Computed values

formula & space group & case & method & remark & result & lab value \\
\hline
Ga2Al2As3Sb & R3m & on the lattice of Ga2Al2P3Sb & DFT-r2SCAN & - & Hill-averaged shear modulus G$_H$ 43.10 GPa; VRH-averaged elastic modulus E 112.4 GPa; C$_{11}$ 161.7 GPa; C$_{12}$ 65.23 GPa; C$_{13}$ 58.23 GPa & - \\
tungsten diphosphide & I4/mcm & - & rev-vdW-DF2 & - & theoretical electronic band gap 0.00 eV & WP2 (Cmc21): band gap 0 eV (a metal, no gap) \\
NdIrSb & I4$_1$md & at 3 GPa & MS-B86bl & - & average volume per atom 23.3 Å^3/atom & - \\
WRb2Br6 & #225 & - & DFT-PBEsol & - & average volume per atom 30.7 Å^3/atom & volume 32.06 Å³/atom (diffraction) \\
Hf2CuAs4 & P-4m2 & - & DFT-PBEsol & - & average volume per atom 17.7 Å^3/atom & - \\
PbHg$_4$S$_5$ & I4/mmm & - & N12 & - & DOS within ~0.2 eV of E$_F$ 0.269 states/eV per atom & - \\
Sr$_3$Mg$_2$Bi$_4$ & C2/m & - & MACE-MPA-0 (machine-learned potential) & - & average volume per atom 34.3 Å^3/atom & - \\
ordered Ga$_{0.625}$Al$_{0.375}$Bi & Amm2 & - & optPBE-vdW & doubtful: it includes the strain energy of another functional's geometry & formation energy 0.02 eV atom⁻¹ & - \\
SiH$_3$BrClF & Pnma & - & r2SCAN+rVV10 & - & formation energy -0.64 eV atom⁻¹ & - \\
Pd$_3$V$_2$S$_8$ & P$\bar{3}$m1 & - & HSE06+D3(BJ) & - & formation energy -0.72 eV atom⁻¹ & - \\
RuPdCo & P3m1 & - & TM & - & theoretical electronic band gap 0.00 eV & - \\
cubic ZrCuF$_6$ & Fm$\bar{3}$m & - & DFT-r2SCAN & - & mass density 3.455 g/cm3; a 8.024 angstrom; Cu-site bond length averaged over the 6 nearest neighbours 1.999 angstrom & - \\
Ba$_2$WInO$_6$ & Fm$\bar{3}$m & - & DFT-r2SCAN & - & formation energy -2.60 eV atom⁻¹ & - \\
LaNiNb2O7Cl & P4/mmm & - & DFT-PBEsol & - & DOS within ~0.4 eV of E$_F$ 0.269 states/eV per atom; degree of spin polarisation around E$_F$ -34.51 %; highest spin moment of any atom 0.473 μ_B & - \\
FeRh$_2$Ge & Fm$\bar{3}$m & - & RPA@PBEsol & doubtful: it includes the strain energy of another functional's geometry & formation energy -0.37 eV atom⁻¹ & - \\
LaScWO$_6$ & P312 & - & DFT-HSE06 & - & theoretical electronic band gap 4.89 eV & - \\
HfNbLiCuSn$_4$ & Pmm2 & at the lattice parameters of HfZrLiCuSn$_4$ & DFT-r2SCAN & - & DOS within ~0.2 eV of E$_F$ 0.254 states/eV per atom & - \\
ordered In$_{0.625}$Ga$_{0.375}$As & C2/m & - & DFT-PBEsol & - & formation energy -0.05 eV atom⁻¹ & - \\
CdZn$_5$Se$_4$Te$_2$ & P31m & +1.6% biaxial strain parallel to (0001) & DFT-HSE06 & - & theoretical electronic band gap 1.85 eV & - \\
PbZrN$_2$ & R$\bar{3}$m & - & DFT-PBEsol & - & Hill-averaged shear modulus G$_H$ 97.92 GPa; VRH-averaged elastic modulus E 244.0 GPa; C$_{11}$ 312.5 GPa; C$_{12}$ 83.70 GPa; C$_{13}$ 82.64 GPa & - \\
ScPtCo$_2$ & P4/mmm & - & DFT-HSE06 & - & lowest zone-center optical phonon frequency (negative if imaginary) 130.2 cm-1 & - \\
LaYNi2Ge4 & Amm2 & -0.75% biaxial strain in the (001) plane & DFT-r2SCAN & - & a 4.143 angstrom; b-axis length 4.186 angstrom; length of lattice vector c 16.87 angstrom; mass density 7.215 g/cm3; mean nearest-neighbour (NN) spacing 2.543 angstrom; shortest La nearest-neighbour distance 3.155 angstrom & - \\
Sr$_2$BiSbO$_4$BrCl & Pm & at 8 GPa & WC & - & average volume per atom 18.9 Å^3/atom & - \\
PdAgGa$_2$ & P4/mmm & - & HSE03 & - & average volume per atom 15.9 Å^3/atom & - \\